Calculated properties

According to PBE, ordered Mg0.5Zn0.5O (P-6m2) (remark: without LO-TO splitting) has a top optical phonon of 484 cm⁻¹.

At the MACE-MPA-0 (machine-learned potential) level, tungsten ruthenium silicide (WRuSi) (F-43m) (remark: without LO-TO splitting) shows a top optical phonon of 266 cm⁻¹.

According to PBEsol, alpha-quartz SiO2 (P3121) (+2% biaxial strain in the (0001) plane) (remark: without LO-TO splitting) has a top optical phonon of 1147 cm⁻¹. Experimentally, unstrained SiO2 (P3221) has a highest zone-centre phonon of 1157 cm⁻¹ (1.5 K, infrared reflectivity fit).

According to PBEsol, tantalum molybdenum carbide (TaMoC2) (P-3m1) (in the unit cell of TaNbC2) (remark: without LO-TO splitting) has a top optical phonon of 627 cm⁻¹.

According to PBEsol, barium oxide (BaO) (P6_3/mmc) (remark: without LO-TO splitting) has a top optical phonon of 253 cm⁻¹. Experimentally, BaO (Fm-3m) has a highest zone-centre phonon of 146 cm⁻¹ (infrared TO mode).

According to PET-OMAD-S (machine-learned potential), zirconium nickel silicide (ZrNi2Si2) (I4/mmm) (remark: without LO-TO splitting) has a top optical phonon of 492 cm⁻¹.

According to PET-OMAD-S (machine-learned potential), delafossite CuGaO2 (R-3m) (under an applied pressure of 20 GPa) (remark: without LO-TO splitting) has a top optical phonon of 788 cm⁻¹. Measurements on CuGaO2 (rhombohedral delafossite, R-3m) at ambient pressure find a highest zone-centre phonon of 729 cm⁻¹ (Raman spectroscopy).

At the PET-OMat-S (machine-learned potential) level, AlBNAs (R3m) (remark: without LO-TO splitting) shows a top optical phonon of 833 cm⁻¹.

At the PET-OMAD-S (machine-learned potential) level, AgMgPdSn intermetallic (F-43m) (in the unit cell of LiMgPdSn) (remark: without LO-TO splitting) shows a top optical phonon of 245 cm⁻¹.

According to MACE-MPA-0 (machine-learned potential), AlB2N2P (I-4m2) (remark: without LO-TO splitting) has a top optical phonon of 649 cm⁻¹.

At the r2SCAN level, TaSiC2 (P-4m2) (remark: without LO-TO splitting) shows a top optical phonon of 726 cm⁻¹.

According to PET-OMAD-S (machine-learned potential), molybdenum vanadium carbide (MoVC2) (R-3m) (remark: without LO-TO splitting) has a top optical phonon of 704 cm⁻¹.

According to r2SCAN, B2 IrAl (Pm-3m) (remark: without LO-TO splitting) has a top optical phonon of 294 cm⁻¹.

At the LDA level, B2 CsI (remark: without LO-TO splitting) shows a top optical phonon of 68 cm⁻¹. In experiments on it, the highest zone-centre phonon is 63.7 cm⁻¹ (give or take 1.7).

According to PET-MAD-S 1.6 (machine-learned potential), 3C-SiC (under an applied pressure of 5 GPa) (remark: without LO-TO splitting) has a top optical phonon of 776 cm⁻¹. Experiment gives SiC (3C (zinc blende), F-43m) at ambient pressure a highest zone-centre phonon of 797.5 cm⁻¹ (292 K, FTIR reflectance).

According to PBE+D3(BJ), 2H-SnS2 (P-3m1) (under an applied pressure of 1.5 GPa) (remark: without LO-TO splitting) has a top optical phonon of 336 cm⁻¹. When SnS2 (P-3m1) at ambient pressure is measured, the highest zone-centre phonon is 339 cm⁻¹ (single crystal, room-temperature far-infrared reflectivity).